First-principles data

selenium (Se) in R-3, no. 148 by HSE06 => calculated smallest direct gap 2.28 eV [experiment: Se (P3221): smallest direct gap = 1.95 eV (at an unstated temperature)]